alpha-Sr3(PO4)2 (R-3m) was studied in BEEF-vdW, where its ΔHf equals -2.94 eV/atom. In experiments on it, the formation enthalpy is -987.3 kcal/mol, or -3.293 eV/atom (298 K).
Th7Rh3 (P63mc) was studied in rVV10, where its ΔHf equals -0.57 eV/atom. When Th7Rh3 (P63mc) is measured, the formation enthalpy is -757.3 kJ/mol, or -0.7849 eV/atom (hexagonal, 298 K).
P2Se5 (P21/c) was studied in PBEsol, where its ΔHf equals 0.01 eV/atom.
Within revPBE+D3, NaCl-type TmAs is found to have a ΔHf of -1.55 eV/atom. When it is measured, the formation enthalpy is -72.8 kcal/mol, or -1.58 eV/atom (NaCl structure).
Within vdW-DF2, β-LiGaO2 is found to have a ΔHf of -2.23 eV/atom.
Within RPBE, B2 ScPt is found to have a ΔHf of -1.20 eV/atom. Experiment gives it a formation enthalpy of -209.6 kJ/mol.
PbHfO3 (Pbam) was studied in LAK, where its ΔHf equals -2.83 eV/atom.
Nb3Se5Cl7 (P21/m) was studied in rev-vdW-DF2, where its ΔHf equals -1.11 eV/atom.
Within r²SCAN+D3, L12 FePt3 (Pm-3m) is found to have a ΔHf of -0.29 eV/atom. When FePt3 (Pm-3m) is measured, the formation enthalpy is -82.78 kJ/mol (high-temperature direct synthesis calorimetry).
Within r²SCANh, pyrite FeS2 is found to have a ΔHf of -0.45 eV/atom. Measurements on it find a formation enthalpy of -178.2 kJ/mol (pyrite, 298 K).
Within revPBE, Ca2Fe2O5 (Pnma) is found to have a ΔHf of -1.95 eV/atom. In experiments on it, the formation enthalpy is -2124.2 kJ/mol, or -2.4462 eV/atom (298 K).
rhodochrosite (MnCO3) (R-3c) was studied in B3LYP, where its ΔHf equals -1.79 eV/atom. When it is measured, the formation enthalpy is -895 kJ/mol (MgCO3 type, 298 K).